SiO2 (space group P3121), α-quartz structure, in shear on (11-20) along [0001], other stresses relaxed
functional: r²SCAN
remark: the indices depend on the axes' setting, which may be turned 180° about c from the usual one; on a k-mesh that may miss the band edges
calculated bandgap under a shear strain of 0%: 6.62 eV
calculated bandgap under a shear strain of 1.4%: 6.61 eV
calculated bandgap under a shear strain of 3.5%: 6.53 eV
calculated bandgap under a shear strain of 7%: 6.40 eV
calculated bandgap under a shear strain of 8.8%: 6.34 eV
calculated bandgap under a shear strain of 9.6%: 6.32 eV

C (space group #227), ordered alloy with gallium at a site fraction x = 1/16 on the carbon sublattice, neutral C15Ga cell of symmetry F-43m, in shear on (111) along [11-2], other stresses relaxed
functional: r²SCAN
remark: on a coarse k-mesh that may miss the band edges
band gap at the r2SCAN peak stress (highest occupied to lowest unoccupied level, zero if the solute adds carriers): 0.00 eV

HfO2 (hafnium oxide) (space group #14), decohesion between adjacent (100) planes, baddeleyite structure, axes a < b < c, β = 100°, cut between atomic planes 0.72 Å apart, with O outermost on both sides
functional: r²SCAN
remark: on a k-mesh that may miss the band edges
calculated Eg with the two halves rigidly pulled apart by 0.15 Å: 4.18 eV
calculated Eg with the two halves rigidly pulled apart by 0.3 Å: 3.90 eV
calculated Eg with the two halves rigidly pulled apart by 0.45 Å: 3.70 eV
calculated Eg with the two halves rigidly pulled apart by 0.6 Å: 3.57 eV
calculated Eg with the two halves rigidly pulled apart by 0.8 Å: 3.45 eV
calculated Eg with the two halves rigidly pulled apart by 1.05 Å: 3.38 eV

GaN (gallium nitride) (space group #186), ordered alloy with aluminum at a site fraction x = 1/4 on the gallium sublattice, wurtzite structure, neutral Ga3AlN4 cell of symmetry P3m1, Al fills whole (0001) planes, in shear on (10-10) along [-12-10], other stresses relaxed
functional: r²SCAN
remark: on a k-mesh that may miss the band edges
calculated bandgap Eg under 17.5% shear deformation (lowest empty minus highest filled level, zero when the guest atom adds free electrons or holes): 2.16 eV
calculated bandgap Eg under 21% shear deformation (lowest empty minus highest filled level, zero when the guest atom adds free electrons or holes): 2.06 eV
calculated bandgap Eg under 24.5% shear deformation (lowest empty minus highest filled level, zero when the guest atom adds free electrons or holes): 2.00 eV
calculated bandgap Eg under 28% shear deformation (lowest empty minus highest filled level, zero when the guest atom adds free electrons or holes): 1.97 eV
calculated bandgap Eg under 29.8% shear deformation (lowest empty minus highest filled level, zero when the guest atom adds free electrons or holes): 1.96 eV
calculated bandgap Eg under 31.5% shear deformation (lowest empty minus highest filled level, zero when the guest atom adds free electrons or holes): 1.97 eV

PtAl (space group P213), free-standing 0.46 nm diameter [110] nanowire, 8 atoms per repeat, as Al4Pt4
functional: PBEsol + non-self-consistent spin-orbit coupling on rescaled r2SCAN geometries
remark: partly reconstructed from the ideal cut
calculated energy gap: 0.16 eV
measured: undoped PtAl (cubic chiral B20 (FeSi type), P213): band gap = 0 eV (metallic, no gap)

Si (space group Fd-3m), cleavage through a sheet of Mg on Si sites in the (111) plane, 1.95 Mg per nm² or 1 per 4 primitive cells of the plane, neutral cell, cut between atomic planes 2.36 Å apart
functional: r²SCAN
remark: on a k-mesh that may miss the band edges
calculated Eg with the two halves rigidly pulled apart by 0.25 Å: 0.00 eV
calculated Eg with the two halves rigidly pulled apart by 0.45 Å: 0.00 eV
calculated Eg with the two halves rigidly pulled apart by 0.59 Å: 0.00 eV
calculated Eg with the two halves rigidly pulled apart by 0.65 Å: 0.00 eV
calculated Eg with the two halves rigidly pulled apart by 0.9 Å: 0.00 eV
calculated Eg with the two halves rigidly pulled apart by 1.4 Å: 0.00 eV

AlN (aluminum nitride) (space group #186), (10-10) cleavage through a layer of substitutional In on Al sites, wurtzite structure, 1.62 In per nm² or 1 per 4 primitive cells of the plane, neutral cell, cut between atomic planes 1.79 Å apart, with Al and N outermost on both sides
functional: r²SCAN
remark: on a k-mesh that may miss the band edges
calculated Eg with the two halves rigidly pulled apart by 0.25 Å: 4.25 eV
calculated Eg with the two halves rigidly pulled apart by 0.45 Å: 3.92 eV
calculated Eg with the two halves rigidly pulled apart by 0.65 Å: 3.55 eV
calculated Eg with the two halves rigidly pulled apart by 0.9 Å: 3.03 eV
calculated Eg with the two halves rigidly pulled apart by 1.4 Å: 2.16 eV
calculated Eg with the two halves rigidly pulled apart by 2.2 Å: 1.53 eV

GaSb (space group F-43m), cleavage on the (110) plane, cut between atomic planes 2.17 Å apart, with Ga and Sb outermost on both sides
functional: r²SCAN
remark: on a k-mesh that may miss the band edges
calculated bandgap after rigid cleavage with the two halves far apart: 0.00 eV

the Σ3 (110) twist grain boundary in rock-salt MgO
functional: HSE
remark: from thin grains and few k-points, so it can be tenths of an eV off; the two grains' band edges are offset, which narrows the gap
calculated forbidden gap: 4.64 eV
highest occupied level minus bulk valence band maximum: 0.21 eV
lowest empty level relative to the bulk CBM: -1.66 eV

free-standing monolayer WSe2 (2H) under 2% biaxial tension
functional: HSE
calculated E_gap: 1.79 eV

GaAs (gallium arsenide) (space group #216), under a constant hydrostatic pressure of 4 GPa, in tension along [100], other stresses relaxed, stress and strain counted from the hydrostatic state
functional: HSE06 on r2SCAN geometries
remark: on a coarse k-mesh that may miss the band edges
energy gap Eg at the strain of maximum r2SCAN stress: 0.00 eV

symmetric [1-10] tilt grain boundary on the (221) plane in rutile SnO2
functional: r²SCAN
remark: from thin grains and few k-points, so it can be tenths of an eV off; the two grains' band edges are offset, which narrows the gap
calculated forbidden gap: 1.40 eV

ZrO2 (zirconium oxide) (space group #137), tetragonal structure, in shear on (010) along [100], other stresses relaxed
functional: r²SCAN
remark: on a k-mesh that may miss the band edges; past the first instability in r2SCAN
calculated bandgap under a shear strain of 22.8%: 3.70 eV
calculated bandgap under a shear strain of 24.5%: 3.89 eV

Al2O3 (aluminum oxide) (space group #167), corundum-type structure, in tension along [10-10], other stresses relaxed
functional: HSE06 on r2SCAN geometries
remark: on a coarse k-mesh that may miss the band edges
energy gap Eg at the strain of maximum r2SCAN stress: 6.76 eV

LiTaO3 (space group R3c), LiNbO3-type structure, in tension along [10-1-1], other stresses relaxed
functional: HSE06 on r2SCAN geometries
remark: on a coarse k-mesh that may miss the band edges
energy gap Eg at the strain of maximum r2SCAN stress: 5.24 eV

Ge (space group #227), in shear on (001) along [100], other stresses relaxed
functional: r²SCAN
remark: on a coarse k-mesh that may miss the band edges
energy gap Eg at the strain of maximum r2SCAN stress: 0.00 eV

ZnSe (space group F-43m), cleavage on the (110) plane, cut between atomic planes 2.00 Å apart, with Zn and Se outermost on both sides
functional: r²SCAN
remark: on a k-mesh that may miss the band edges
calculated bandgap after rigid cleavage with the two halves far apart: 1.58 eV

BaTiO3 (barium titanium oxide) (space group #99), tetragonal perovskite structure, in shear on (010) along [100], other stresses relaxed
functional: HSE06 on r2SCAN geometries
remark: in r2SCAN the structure is unstable, or nearly so, even before it's strained; on a coarse k-mesh that may miss the band edges
energy gap Eg at the strain of maximum r2SCAN stress: 2.30 eV

free-standing monolayer phosphorene
functional: dielectric-dependent range-separated hybrid r2SCAN
calculated E_gap: 2.15 eV

free-standing monolayer h-BN
functional: r2SCAN+rVV10
remark: the conduction band edge is a weakly bound state
calculated E_gap: 5.21 eV

free-standing monolayer SnSe (puckered)
functional: G0W0 from r2SCAN
calculated E_gap: 2.22 eV

MoS2 (molybdenum sulfide) (space group #194), decohesion between adjacent (0001) planes, 2H polytype, cut between atomic planes 3.10 Å apart, with S outermost on both sides
functional: r2SCAN+rVV10
remark: on a k-mesh that may miss the band edges
calculated Eg with the two halves rigidly pulled apart by 1.05 Å: 1.12 eV
calculated Eg with the two halves rigidly pulled apart by 1.4 Å: 1.12 eV
calculated Eg with the two halves rigidly pulled apart by 1.9 Å: 1.12 eV
calculated Eg with the two halves rigidly pulled apart by 2.6 Å: 1.13 eV
calculated Eg with the two halves rigidly pulled apart by 3.6 Å: 1.13 eV

InP (indium phosphide) (space group #216), in biaxial tension in (111), equal strains in the plane, free along its normal
functional: r²SCAN
remark: on a k-mesh that may miss the band edges
calculated band gap at 10% biaxial strain: 0.29 eV
calculated band gap at 12% biaxial strain: 0.14 eV
calculated band gap at 14% biaxial strain: 0.00 eV
calculated band gap at 16% biaxial strain: 0.00 eV
calculated band gap at 18% biaxial strain: 0.00 eV
calculated band gap at 20% biaxial strain: 0.00 eV

CeO2 (cerium oxide) (space group #225), fluorite-type structure, in shear on (111) along [11-2], other stresses relaxed
functional: HSE06 on r2SCAN geometries
remark: past the first instability in r2SCAN; on a coarse k-mesh that may miss the band edges
energy gap Eg at the strain of maximum r2SCAN stress: 3.23 eV